CdZnSiTe4 (C2)
functional: PET-OMat-S (machine-learned potential)
volume: 33.7 Å³ per atom

monoclinic Co3NiSi8 (C2/m), +0.8% equibiaxial strain in (100)
functional: DFT (PBE)
volume: 13.0 Å³ per atom

calcite-type SrCO3 (R-3c), uniaxial strain ε = +1.5% along [1-100]
functional: r2SCAN meta-GGA
lattice constant a: 5.272 Å
lattice constant c: 18.26 Å
density: 3.383 g/cm³
mean distance to the nearest neighbour: 1.539 Å
shortest distance from C to its first shell of neighbours: 1.293 Å
longest distance from C to its first shell of neighbours: 1.293 Å
experiment: unstrained SrCO3 (strontianite, Pnma): density 3.7 g/cm³ (298 K)

B2 TlCl
functional: DFT (PBE)
volume: 29.4 Å³ per atom
experiment: volume 29.68 Å³/atom (diffraction)

trigonal Pt3TeSe5 (P3m1)
functional: PBE+D3(BJ)
density of states within about 0.2 eV of the Fermi level: 0.284 states/eV per atom

trigonal ordered Cd0.25Zn0.75Se0.25Te0.75 (P3m1), at 1.5 GPa
functional: DFT (PBE)
volume: 29.0 Å³ per atom

C54 TiGe2 (Fddd), sheared by +3% between the [001] and [010] axes
functional: DFT-LDA
density of states within about 0.2 eV of the Fermi level: 0.358 states/eV per atom

rhombohedral HfSn3S8 (R-3m), uniaxial strain ε = -1% along [1-100]
functional: DFT (PBE)
lattice constant a: 7.414 Å
lattice constant c: 18.14 Å
density: 4.535 g/cm³
mean distance to the nearest neighbour: 2.581 Å
shortest distance from Hf to its first shell of neighbours: 2.573 Å
longest distance from Hf to its first shell of neighbours: 2.579 Å

trigonal NiPd (P-3m1), uniaxial strain ε = -1.5% along [11-20]
functional: EAM (force field)
volume: 13.1 Å³ per atom

cubic perovskite CaFeO3 (Pm-3m)
functional: r2SCAN meta-GGA
volume: 10.6 Å³ per atom

tetragonal CaMnFeP2 (I-4m2), +2% equibiaxial strain in (001)
functional: DFT (PBEsol)
volume: 14.4 Å³ per atom

orthorhombic ordered PbSnSe0.5Te1.5 (Pmmm)
functional: r2SCAN meta-GGA
formation energy: -0.41 eV per atom

BaAg2In (R-3m)
functional: DFT (PBEsol)
formation energy: -0.26 eV per atom

trigonal ordered W0.5Mo0.5SSe (P3m1), +2% strain along [11-20], no Poisson relaxation
functional: PBE+D3(BJ)
energy relative to the unstrained cell: 4.651 meV/atom
uniaxial stress, positive in tension: 4.044 GPa

GaSbSTe2, free-standing 2D crystal
functional: LAK
remark: doubtful
ionization energy: 5.72 eV

hexagonal ordered W0.8Mo0.2N (P-6m2), uniaxial strain ε = +0.5% along [0001]
functional: r2SCAN meta-GGA
volume: 10.3 Å³ per atom